DFT results

r2SCAN+rVV10 gives Cmcm Hf3AlN(001) on P63/mmc ScAl3C3(0001) a shortest distance across of 2.31 Å and an interface dipole of 2.02 eV. r2SCAN+rVV10 predicts that tetragonal titanium aluminide (001) grown on orthorhombic ruthenium diarsenide (101) (remark: this method failed a lab check: work of separation) has a work of separation of 4.63 J/m². r2SCAN+rVV10 predicts that hexagonal zirconium(0001) grown on cubic copper(111), coincidence cell 2 has a work of separation of 3.69 J/m², a shortest distance across of 2.58 Å and a contact potential of -0.603 eV. r2SCAN+rVV10 predicts that tetragonal molybdenum disilicide (101) grown on tetragonal lead titanate (100) (remark: this method failed a lab check: work of separation) has a work of separation of 1.76 J/m². r2SCAN+rVV10 gives trigonal platinum diselenide (0001) grown on cubic nickel monoaluminide (110) a work of separation of 0.912 J/m², a shortest distance across of 2.33 Å and a contact potential of 0.0375 eV. HSE06 with spin-orbit coupling where it matters, averaged at 300 K predicts that monoclinic BaAs$_{2}$P (space group C2/m) (carriers: holes) has a mean hole mass in HSE06 of 0.29 mₑ. r2SCAN+rVV10 predicts that tetragonal hafnium dihydride (101) grown on cubic radium(110) has a work of separation of 1.02 J/m², a shortest distance across of 2.74 Å and a contact potential of 1.41 eV. r2SCAN+rVV10 gives P4/mmm NbRu(101) on Fm-3m CeO2(110) (remark: this method failed a lab check: work of separation) a work of separation of 2.55 J/m². DFT-HSE06 predicts that orthorhombic CdP$_{2}$ (space group Pna2$_{1}$) has a calculated band gap of 2.1 eV. Experiment gives CdP2 (P43212) a band gap of 2.02 eV (single crystal, 293 K). r2SCAN+rVV10 with HSE06 band edges gives P4/nmm NdSF(001) on Fm-3m BaTe(100) (remark: 4f levels left out) a valence offset (film less substrate) of -1.91 eV and a conduction offset (film less substrate) of -1.90 eV. r2SCAN+rVV10 with HSE06 band edges predicts that tetragonal magnesium germanium arsenide (110) deposited on rhombohedral RbSmO$_{2}$(10$\bar{1}$1), coincidence cell 3 (remark: 4f levels left out) has a valence offset (film less substrate) of 1.91 eV and a conduction offset (film less substrate) of -1.46 eV. r2SCAN with HSE06 band edges predicts that diplatinum silicide in contact with aluminum antimonide (110) (remark: this method failed a lab check: a barrier's change between two contacts on one III–V crystal; this method failed a lab check: a barrier's change between two nitrides or other such compounds on Si or Ge) has an electron barrier of 1.01 eV and a hole barrier of 0.561 eV.